Computed values

| formula | space group | method | mean atomic volume [A^3/atom] | expt. |
|---|---|---|---|---|
| Nb5Sn | Cmmm | r2SCAN | 18.5 | - |
| Ag2Ga5Al5 | C2/m, #12 | r2SCAN | 17.6 | - |
| Tl2ZnGeSe4 | I-42m, #121 | r²SCAN+rVV10 | 25.8 | - |
| CaNiAs2 | Cmcm, #63 | r2SCAN | 18.7 | - |
| RbK2GaAs2 | Ibam, #72 | r²SCAN+rVV10 | 32.2 | - |
| CsPaH2Br8 | P-1, #2 | r²SCAN+rVV10 | 31.3 | - |
| Mg3TiPd12 | P4/mmm | r2SCAN | 15.1 | - |
| HfNb2Pd5Pt4 | I4/mmm, #139 | r2SCAN | 15.6 | - |
| Mg4Pd3Au2 | C2/m, #12 | r2SCAN | 16.3 | - |
| Pd8Se | P-62m, #189 | r2SCAN | 15.4 | - |
| CaIn2TiO6 | R3, #146 | r2SCAN | 12.4 | - |
| Ba2RhAgIn6 | P-3m1, #164 | r2SCAN | 27.4 | - |
| Mo2FeB2 | Immm | r2SCAN | 10.4 | Mo2FeB2 (P4/mbm): volume 10.60 Å³/atom (diffraction) |
| Ta2Co3Si | P6_3/mmc, #194 | r2SCAN | 12.5 | - |
| Y7S | Cmcm | r2SCAN | 29.9 | - |
| RbKOsF6 | P312, #149 | r2SCAN | 20.3 | - |